First-principles data

Formula	Space group	System	measured	Theory	Remark	Result
GaGeTe	R3̄m	isolated sheet, 1L nanosheet	-	HSE06	-	calculated band gap 1.59 eV
ordered NaTa₀.₅Nb₀.₅S₃	R3	-	-	PBE	-	volume 21.9 Å³/atom
MgCdZn2O4	R3m	-	-	MACE-MPA-0 (machine-learned potential)	-	elastic constant C44 28.21 GPa; Poisson's ratio (Hill average) 0.353
ordered Ta₀.₂₅Nb₀.₇₅N	Imm2	(1 0 0) slab, slab thickness = 7.4 Å	-	r2SCAN	doubtful: it includes the strain energy of another functional's geometry	surface energy 2.84 J/m2
α-quartz SiO₂	P3₁21	-	volume = 12.56 Å³/atom (diffraction)	MACE-MPA-0 (machine-learned potential)	-	volume 13.4 Å³/atom
InGa₂PAs₂	P3m1	In-site Pb, on 1 of 4 sublattice sites	-	r2SCAN	-	substitution energy 1.64 eV
wurtzite MgTe	P63mc	(11-20) surface, 16.0 Å film	-	HSE06	-	electron affinity 3.02 eV
TiSi	Cmmm	Mo substituting for Ti, 1 in 16	-	LDA	doubtful: it includes the strain energy of another functional's geometry	substitution energy 0.95 eV
ordered SnGe₀.₅Si₁.₅N₄	Pm	N-site C (site 6 of 8), 12.5% C substitution	-	PBE	-	net spin moment of the cell 1 μB; largest spin moment on one atom 0.426 μB
anatase TiO₂	I4₁/amd	(1 1 0) slab, slab thickness = 4.0 Å	-	PBEsol	-	mean distance to the nearest neighbour 1.825 Å; distance between the film's outermost nuclei 2.802 Å; shortest distance between two atoms 1.786 Å
Sc2TiSiO7	Cm	(010) surface, 8.7 Å film	-	rigid-ion Morse (force field)	-	surface energy 1.52 J/m2
In₂GaSe₃	Cm	-	-	PET-OMat-S+D3(BJ) (machine-learned potential)	-	energy of formation -0.50 eV/atom
Zr₄CN₃	Pm3̄m	-	-	PBEsol	-	density of states within about 0.4 eV of the Fermi level 0.285 states/eV per atom; shear modulus (Hill average) 170.1 GPa; Young's modulus (Hill average) 419.8 GPa; energy of mixing from ZrN and ZrC in the Fm-3m structure -33.61 meV/atom
CaCN₂	R3̄m	-	volume = 14.54 Å³/atom (diffraction)	PBE	-	volume 14.8 Å³/atom
GeSiC	C2/m	(0 1 0) slab, slab thickness = 6.9 Å	-	PBE	-	mean distance to the nearest neighbour 1.786 Å; distance between the film's outermost nuclei 5.243 Å; shortest distance between two atoms 1.376 Å
ordered LiTa₀.₅Nb₀.₅O₃	R3	Ta-site Hf, on 1 of 4 sublattice sites	-	r2SCAN	-	lattice constant a 5.148 Å; lattice constant c 13.93 Å; mean distance from the doped site to its 6 nearest neighbours 2.071 Å; change in volume per atom 1.101 %
ordered W₀.₇₅Mo₀.₂₅Si₂	Immm	-	-	PET-MAD-S 1.6 (machine-learned potential)	-	bulk modulus 200 GPa
InSbSeTe₂	R3m	-	-	MACE-MPA-0+D3(BJ) (machine-learned potential)	-	lowest optical phonon at the zone centre (negative if imaginary) 43.84 cm⁻¹
ordered GaP₀.₅Sb₀.₅	P3m1	(112̄0) slab, slab thickness = 8.3 Å	-	PBEsol	-	electron affinity 3.80 eV
Mn₂CdSi	P4/mmm	(1 1 0) slab, slab thickness = 7.7 Å	-	rVV10	-	density of states within about 0.2 eV of the Fermi level 0.727 states/eV per atom; spin polarisation near the Fermi level -10.24 %; largest spin moment on one atom 2.661 μB
LuNaSSe	I4₁md	(1 1 0) slab, slab thickness = 11.9 Å	-	PBE	-	surface energy 0.60 J/m2
B1 MgO	-	(0 0 1) slab, slab thickness = 4.2 Å	surface energy = 1.2 J/m² ((001) face, extrapolated to 0 K, cleavage or contact angle)	PBE	-	surface energy 0.89 J/m2
CoNi3Si8	Pmmm	neutral Ni vacancy (site 2 of 2), 24-atom cell	-	PBE	-	density of states within about 0.4 eV of the Fermi level 0.252 states/eV per atom
LaYAg₂W₄O₁₆	C2	-	-	SevenNet-0 (machine-learned potential)	-	volume 14.0 Å³/atom